Simulation summary

Co3 Pt1 S2 Si1 [R-3m], at 15 GPa
functional: DFT-PBE
magnetization M: 0.28 μB/atom

Ag1 Al2 Ti1 [Fm-3m]
functional: LDA (VWN)
magnetization M: 0.00 μB/atom

Co1 Fe1 Ni1 Pt1 [Pmmm], +1.5% shear strain between [010] and [100]
functional: DFT (LDA)
magnetization M: 1.32 μB/atom
observed: unstrained Co1 Fe1 Ni1 Pt1 (alloy, Fm-3m): saturation moment per atom = 1.452 μB (50 K, isothermal magnetization)

Ca1 O7 Sr2 V2 [I4/mmm]
functional: PBE+U
magnetization M: 0.00 μB/atom

Al1 Cr1 Fe1 Zn1 [P4mm]
functional: SCAN
magnetization M: 1.32 μB/atom

La2 Mn1 O6 Sn1 [C2/m]
functional: DFT-PBEsol
magnetization M: 0.50 μB/atom

PdNi3 [Cmmm]
functional: DFT-PBEsol
magnetization M: 0.58 μB/atom
observed: Ni0.75Pd0.25 (alloy, Fm-3m): saturation moment per atom = 0.59 μB

Hg2Re2O7 [Fd-3m]
functional: revPBE
magnetization M: 0.12 μB/atom

Mn1 O3 Sr1 Tl1 [Cmce]
functional: DFT-r2SCAN
magnetization M: 0.67 μB/atom

Eu4Hf3TiO12 [P4/mmm]
functional: PBE+U
magnetization M: 1.40 μB/atom

A-site-ordered spinel CuGaCr$_4$S$_8$
functional: DFT-PBE
magnetization M: 0.85 μB/atom

Br1 Ni2 P1 [P3m1], on the lattice of Ni2PCl
functional: DFT-PBEsol
magnetization M: 0.12 μB/atom

super-tetragonal BiFeO$_3$
functional: PW91
magnetization M: 0.00 μB/atom
observed: BiFeO3 (perovskite): saturation moment per atom = 0.01 μB (in a saturating field, 5 K, weak ferromagnetism of canted antiferromagnet, epitaxial film, SQUID magnetometry)

Bi1 Mn1 Sb1 Te4, 2D sheet
functional: LAK
magnetization M: 0.71 μB/atom

Cs2 K2 Mn3 O6 [C2/m]
functional: DFT-r2SCAN
magnetization M: 0.00 μB/atom

Ca1 O3 V1 [Cmcm]
functional: DFT-r2SCAN
magnetization M: 0.20 μB/atom

Pt1 S1 Se3 V1 [P3m1]
functional: r²SCAN+D3(BJ)
magnetization M: 0.21 μB/atom

MnCoAlSn [F-43m]
functional: DFT-r2SCAN
magnetization M: 1.19 μB/atom

Ni1 Si1 V1 [F-43m]
functional: PW91
magnetization M: 0.32 μB/atom

Br6 Cr1 Fe1, 2D sheet, +1.6% biaxial strain in its plane
functional: DFT-PBEsol
remark: not the ground state
magnetization M: 1.00 μB/atom

Sr2RuPbO6 [I4/m]
functional: DFT-r2SCAN
magnetization M: 0.23 μB/atom

Co1 Cu2 Ni1 O4 [C2/c]
functional: PBE+U
magnetization M: 0.00 μB/atom

Na1 O5 P1 V1 [C2/c], spins alternating (001) planes
functional: AM05
magnetization M: 0.00 μB/atom

Co1 Rh1 [P-6m2]
functional: DFT-PBE
magnetization M: 1.25 μB/atom